How well do first-principles methods describe La9Sb5O5 (P4/n)?

Volume: experiment: 26.66 Å³/atom (diffraction) | calculated: r2SCAN+rVV10 26.75 Å³/atom